DFT results

Within DFT (PBEsol), lead-tin yellow type I (Pb2SnO4) in Pnma is found to have a cell volume per atom of 17.9 Å³ per atom.
Mn2Ag2AsS6 in C2 was studied in DFT (PBEsol), where its cell volume per atom equals 17.8 Å³ per atom.
Mg4P2ClI in R-3m was studied in DFT (r2SCAN), where its cell volume per atom equals 21.9 Å³ per atom.
TlNiAlF6 in P312 (+3.6% biaxial strain in the (0001) plane) was studied in DFT (r2SCAN), where its cell volume per atom equals 15.7 Å³ per atom.
Nb2MoGe2 in P4/mbm was studied in HSEsol, where its cell volume per atom equals 15.7 Å³ per atom.
Within DFT (r2SCAN), Cu2TlBSe4 in Ama2 is found to have a cell volume per atom of 21.2 Å³ per atom.
chalcopyrite silver indium telluride was studied in hybrid DFT (HSE06), where its cell volume per atom equals 34.2 Å³ per atom. When it is measured, the volume is 33.02 Å³/atom (diffraction).
Within hybrid DFT (HSE06), Al3Se3S in R-3m is found to have a cell volume per atom of 20.5 Å³ per atom.
Heusler NbCo2Sn was studied in DFT (r2SCAN), where its cell volume per atom equals 14.6 Å³ per atom. In experiments on it, the volume is 14.56 Å³/atom (diffraction).
Within DFT (r2SCAN), tetragonal strontium stannate in I4/mcm is found to have a cell volume per atom of 13.3 Å³ per atom. Measurements on SrSnO3 (Pnma) find a volume of 13.13 Å³/atom (diffraction).
Within rev-vdW-DF2, SnTi3Se6Te2 in P3m1 (at 4.5 GPa) is found to have a cell volume per atom of 21.8 Å³ per atom.
Within HISS, RuCo4Al5 in P4/mmm is found to have a cell volume per atom of 11.4 Å³ per atom.
Within CHGNet 0.3.0 (machine-learned potential), FeCo7 in Fm-3m (+1% biaxial strain in the (001) plane) is found to have a cell volume per atom of 11.0 Å³ per atom.
Within DFT (PBEsol), Cu2ZnSnO4 in P-1 (C2/m order) is found to have a cell volume per atom of 12.5 Å³ per atom.
SbIn3S4Te2 in Cm was studied in PET-MAD-S 1.6 (machine-learned potential), where its cell volume per atom equals 32.6 Å³ per atom.
Ba2Pt2Pd2As3 in I-4m2 was studied in DFT (PBEsol), where its cell volume per atom equals 21.4 Å³ per atom.
Within DFT (PBEsol), MnRhAu in P4/nmm is found to have a cell volume per atom of 14.7 Å³ per atom.
MgZr2Pt9 in P4/mmm was studied in hybrid DFT (HSE06), where its cell volume per atom equals 15.8 Å³ per atom.
ZrMoSi in Pnma was studied in DFT (PBEsol), where its cell volume per atom equals 16.5 Å³ per atom.
GeAs4S7 in P-3m1 was studied in DFT-LDA, where its cell volume per atom equals 19.0 Å³ per atom.
Within PET-OMat-S (machine-learned potential), Hg2Sn2S3Te in P4mm is found to have a cell volume per atom of 26.0 Å³ per atom.
Within PET-OMat-S (machine-learned potential), SmNiRuGe2 in I-4m2 (at 4.5 GPa) is found to have a cell volume per atom of 16.8 Å³ per atom.
Within r²SCAN+rVV10, AlB5N4P2 in P-6m2 is found to have a cell volume per atom of 12.0 Å³ per atom.
Within PET-OMat-S (machine-learned potential), Pt2Si3 in P63/mmc (at 4 GPa) is found to have a cell volume per atom of 15.9 Å³ per atom.
Within DFT (PBEsol), SrHgSn2 in Cmcm is found to have a cell volume per atom of 29.2 Å³ per atom.
Y3Co2In3 in P-62m was studied in SevenNet-l3i5 (machine-learned potential), where its cell volume per atom equals 22.2 Å³ per atom.
Within DFT (r2SCAN), CdZnSSe in P63mc is found to have a cell volume per atom of 24.1 Å³ per atom.
ScAsTe in P4/nmm was studied in r²SCAN+SOC, where its cell volume per atom equals 22.3 Å³ per atom.
Within DFT (PBEsol), NaAgRuCl6 in P312 is found to have a cell volume per atom of 23.7 Å³ per atom.
PdNiGe2 in P21/m (-1.2% uniaxial strain along [001]) was studied in hybrid DFT (HSE06), where its cell volume per atom equals 14.6 Å³ per atom.
MoRu6Co in Cmm2 (+0.8% uniaxial strain along [010]) was studied in MACE-MPA-0 (machine-learned potential), where its cell volume per atom equals 13.8 Å³ per atom.
Within DFT (r2SCAN), FrCrTe2 in R-3m is found to have a cell volume per atom of 33.8 Å³ per atom.